DFT results

| Compound | Symmetry | System | Functional | Remark | Result | experimental value |
|---|---|---|---|---|---|---|
| Cu2HgSiSe3S | Cm | neutral S vacancy, S-rich | HSE06 hybrid DFT | - | ΔEf 2.26 eV | - |
| SnTe5 | No. 10 | (001) surface | r2SCAN+rVV10 | - | electron work function 4.73 eV | - |
| BaMgPb11 | No. 12 | - | r2SCAN+rVV10 | - | Wulff shape elongation 1.08; flatness of the crystal's equilibrium form 1.005; Wulff area fraction of the main facet family 21 %; surface energy weighted by Wulff facet area fractions 0.48 J m⁻²; formation energy of a 5 nm nanoparticle -0.011 eV atom⁻¹; sphericity of the equilibrium crystal shape 0.96 | - |
| BaCu4S4 | No. 87 | V_Cu[0], Cu-rich | r2SCAN meta-GGA | - | ΔEf 1.10 eV | - |
| Cu3Mg | No. 59 | (121) surface | r2SCAN meta-GGA | - | surface formation energy 1.37 J m⁻² | - |
| Y11Al20VO48 | F222 | - | r2SCAN meta-GGA | - | ΔHf -3.52 eV atom⁻¹ | - |
| AgInMg14 | No. 123 | - | r2SCAN meta-GGA | - | mean atomic volume 21.9 Å3/atom | - |
| Pd4Te3Br4 | P-1 | - | r2SCAN+rVV10 | - | mean atomic volume 26.9 Å3/atom | - |
| AlLiO2 | No. 122 | - | HSE06 hybrid DFT | - | mean atomic volume 10.1 Å3/atom | AlLiO2 (P41212): volume 10.52 Å³/atom (diffraction) |
| HSbZr | No. 129 | - | r2SCAN meta-GGA | - | net magnetic moment μ 0.00 Bohr magnetons per atom | - |
| VCl3·6H2O | P21/c | - | HSE06 hybrid DFT | - | calculated minimum direct band gap 3.46 eV | - |
| FeCo4Al | P4/nmm | - | r2SCAN meta-GGA | - | net magnetic moment μ 1.61 Bohr magnetons per atom | - |
| Ge3La2Rh | No. 191 | - | r2SCAN meta-GGA | - | shear modulus of elasticity 52 GPa; Young's modulus (Y) 130 GPa | - |
| Bi4Cs3 | No. 71 | (001) surface | RPBE | relaxed again to a b axis 7% longer than its try's | DFT (RPBE) adsorption energy for N* 2.25 eV | - |
| Cu11V6O26 | P-1 | - | r2SCAN+U+rVV10 | - | ΔHf -1.55 eV atom⁻¹ | - |
| CeHf3O8 | P1 | - | r2SCAN meta-GGA | - | mean atomic volume 11.8 Å3/atom | - |